* rock-salt YBi (0 0 1) surface [Fm-3m], slab thickness = 15.8 Å: DFT (PBEsol) density of states within about 0.2 eV of the Fermi energy 0.146 states/eV per atom
* Li3Ag (1 1 0) surface [Fm-3m], slab thickness = 11.3 Å: AM05 WF 2.77 eV
* AlB2N3 [Cmc21], neutral N interstitial, 48-atom cell, from the pure elements: DFT-LDA (remark: doubtful: it includes the strain energy of another functional's geometry) energy of formation 3.29 eV
* AlSe [C2/m]: r2SCAN+D3(BJ) mean atomic volume 26.3 Å^3/atom
* A15 Nb3Ge, As-for-Ge substitution, 1-in-8 replacement: DFT (PBE) (remark: doubtful: the average over energy may be far from the value at the Fermi level itself, and can even change the other way) density of states within about 0.4 eV of the Fermi energy 0.991 states/eV per atom
* Ga3PAs2 (0 1 0) surface [Imm2], slab thickness = 5.9 Å: HSE06@PBE calculated lowest direct bandgap 1.486 eV
* InGaAlSb3 (1 0 0) surface [Imm2], slab thickness = 4.4 Å: PET-OMat-S (machine-learned potential) E_surf 0.37 J/m²
* BiSb3Se2Te4 [Cm]: r2SCAN meta-GGA (remark: doubtful: it includes the strain energy of another functional's geometry) ΔH_f -0.21 eV/atom
* ZrO2 [P42/nmc], (100) surface, 3.6 Å film: HSE06@PBE calculated lowest direct bandgap 5.526 eV; vs expt.: ZrO2 (tetragonal, P42/nmc): smallest direct gap 5.87 eV (film, nanostructure, 5 nm layers in Al2O3 nanolaminate, Al2O3 absorption subtracted, optical transmission and reflection)
* PtNiSi2 (0 1 0) surface [Pmc2_1], slab thickness = 11.6 Å: DFT (PBEsol) E_surf 2.32 J/m²
* alpha-quartz SiO2 [P3121]: non-SCC DFTB (tight binding) mean atomic volume 12.3 Å^3/atom; vs expt.: volume 12.58 Å³/atom (298 K, diffraction)
* ordered Hf0.5Ti0.5S2 (0 1 0) surface [Pc], slab thickness = 12.4 Å: r2SCAN meta-GGA calculated bandgap energy 1.18 eV
* Sn2ZrPtS4Se4, ultrathin sheet: DFT (PBE) CBM effective mass 0.40 m₀
* SnF2 [P4_12_12]: HSE06 hybrid DFT calculated bandgap energy 4.27 eV
* CSi2 (10-10) surface [P-3m1], slab thickness = 5.5 Å: rev-vdW-DF2 WF 4.86 eV
* HfSnS2Se2, ultrathin sheet: HSEsol (remark: doubtful: the step to a band edge, which was taken from another method's bands, may not hold here) WF 6.37 eV